First-principles data

Formula  Symmetry  Case  Functional  Volume per atom [Å³/atom]  experimental value
TiFe3O6  R3  +1% biaxial strain in the (0001) plane  LDA  9.6  -
ordered Ca$_{0.5}$Sr$_{0.5}$TiO$_3$  P4mm  (001) plane strained biaxially by -3%  PBE  12.9  -
calcite CaCO$_3$  R$\bar{3}$c  -  LDA  11.8  volume 12.24 Å³/atom (diffraction)
wurtzite BAs  P6$_3$mc  (0001) plane strained biaxially by -2%  GFN1-xTB (tight binding)  12.6  unstrained BAs (F-43m): volume 13.63 Å³/atom (diffraction)
HfO2  Pa-3  -  PBEsol  11.4  HfO2 (P21/c): volume 11.53 Å³/atom (diffraction)
AlGa$_2$N$_3$  Cm  -  MACE-MPA-0 (machine-learned potential)  11.4  -
Si$_5$CGe$_4$  R3m  [1$\bar{1}$00] axis strained uniaxially by +3%  PBEsol  19.3  -
ordered Ba$_{0.5}$Sr$_{0.5}$ZrO$_3$  Amm2  (001) plane strained biaxially by +4.5%  PBEsol  15.3  -
wurtzite GaAs  -  -  RPBE  24.4  GaAs (F-43m): volume 22.59 Å³/atom (diffraction)
Ti$_2$PbCaO$_6$  Pmm2  -  PBE  13.6  -
Sc5Mn4Si6  Immm  -  PBE  16.1  -
Eu2STe  P4/mmm  -2% uniaxial strain along [001]  PBE  29.6  -
beta-Si$_3$N$_4$  P6$_3$/m  (0001) plane strained biaxially by +2%  GFN1-xTB (tight binding)  11.7  unstrained Si3N4 (P63/m): volume 10.40 Å³/atom (295 K, diffraction)
B2 HgMn  -  -  PBE  18.1  volume 18.38 Å³/atom (diffraction)
O3-MoLiO$_2$  -  -  PBE  9.2  -
AlN  P$\bar{6}$m2  -  LDA  11.2  AlN (P63mc): volume 10.43 Å³/atom (diffraction)
AlYO$_3$  R32  8 GPa  PBEsol  10.9  AlYO3 (P63/mmc) at ambient pressure: volume 12.34 Å³/atom (diffraction)
orthorhombic GeS  Pnma  -  optB88-vdW  22.1  volume 20.48 Å³/atom (diffraction)
Al$_2$YbYO$_6$  P$\bar{3}$m1  -  MACE-MPA-0 (machine-learned potential)  12.0  -
B2NP  P-6m2  at 1 GPa  PBE+D3(BJ)  12.7  -
AlB2N3  Cm  -  rev-vdW-DF2  9.0  -
Pb$_2$CuZr  P4/nmm  -  PBEsol  21.1  -
ZrGe$_3$O$_8$  C222  (100) plane strained biaxially by -3%  PBEsol  11.1  -
Zr$_2$CSn MAX phase  P6$_3$/mmc  (0001) plane strained biaxially by +1.5%  r²SCAN  18.5  -
ordered In$_{0.25}$Ga$_{0.75}$Se$_{0.625}$S$_{0.375}$  P3m1  [11$\bar{2}$0] axis strained uniaxially by +1.6%  SevenNet-0+D3(BJ) (machine-learned potential)  25.0  -
Cr$_2$ZrHf$_2$N$_5$  R3m  (0001) plane strained biaxially by +0.5%  MACE-MPA-0 (machine-learned potential)  10.7  -
Al$_3$As$_2$Sb  I$\bar{4}$m2  I$\bar{4}$m2 ordering  SevenNet-l3i5 (machine-learned potential)  26.0  -
ordered InAl$_{0.5}$Ga$_{0.5}$O$_3$  R3  (0001) plane strained biaxially by +2.4%  PBEsol  11.2  -
Al$_2$BP$_3$  P3m1  -  PBEsol  17.4  -
Al$_3$AsSb$_2$  P3m1  -  PBEsol  27.1  -
NiLaBN  P4/nmm  (100) plane strained biaxially by +3%  PET-MAD-S 1.6 (machine-learned potential)  13.3  unstrained NiLaBN (P4/nmm): volume 13.29 Å³/atom (diffraction)
ordered CdS$_{0.8}$Se$_{0.2}$  Imm2  -  r²SCAN  26.1  -